With PBE, we obtain for Na2SO (P31m) a lattice parameter a of 7.176 Å, a unit-cell edge length c of 4.842 Å, a ρ of 2.170 g/cm³, an average nearest-neighbor distance of 2.056 Å, a d_min(Na–first shell) of 2.286 Å and a first-shell Na bond distance (max.) of 2.502 Å.

Calculations on ZrNbPt2 intermetallic (Amm2, orthorhombic) with rSCAN yield a density of states N(E) averaged over approximately EF ± 0.2 eV of 0.542 states/eV per atom and a ⟨vF⟩ of 3.964 10⁵ m/s.

With PBE, we obtain for Zn2GeSiN4 (Pc, monoclinic) (-0.5% strain applied along the [001] axis) a volume per atom of 11.1 Å³ per atom.

With r²SCAN, we obtain for Ba2PbWO6 (I4/m) an average electron effective mass of 0.70 mₑ.

With MACE-MPA-0 (machine-learned potential), we obtain for MgSiO3 (R3c) (-1.6% uniaxial strain along [1-100]) (remark: without LO-TO splitting) a highest-frequency Γ mode without LO–TO splitting of 832 cm^-1. As measured, unstrained MgSiO3 (R-3) has a highest zone-centre phonon of 802 cm⁻¹ (powder, 293 K, Raman spectroscopy).

With LDA, we obtain for NaI (Cmmm) (remark: doubtful: it includes the strain energy of another functional's geometry) an E − E_rocksalt of 132.9 meV/atom.

With revTPSS, we obtain for aluminum sulfide (Al2S3) (Cc, monoclinic) (in the Ga2S3 lattice) a calculated energy band gap of 3.02 eV. As measured, unstrained Al2S3 (wurtzite) has a band gap of 4.1 eV (298 K).

With r²SCAN, we obtain for LuHfNO2 (Pmma, orthorhombic) a volume per atom of 13.3 Å³ per atom.

Calculations on nickel tin antimonide (Ni3Sn2Sb2) (C2/m, monoclinic) (+3% strain applied along the [001] axis) with LDA yield a density of states N(E) averaged over approximately EF ± 0.2 eV of 0.408 states/eV per atom, an elastic strain energy of 5.251 meV/atom and a uniaxial stress (tension positive) of 3.104 GPa.

With PET-OMat-S (machine-learned potential), we obtain for Hg2AsCl (R3m) an E_form of -0.23 eV atom⁻¹.

With PBE, we obtain for yttrium lutetium oxide (YLuO3) (P3m1, trigonal) a mh* (harmonic average over directions) of 0.878 mₑ.

Calculations on Ti3SiC4 (P-43m) with r2SCAN+SOC yield a volume per atom of 12.4 Å³ per atom.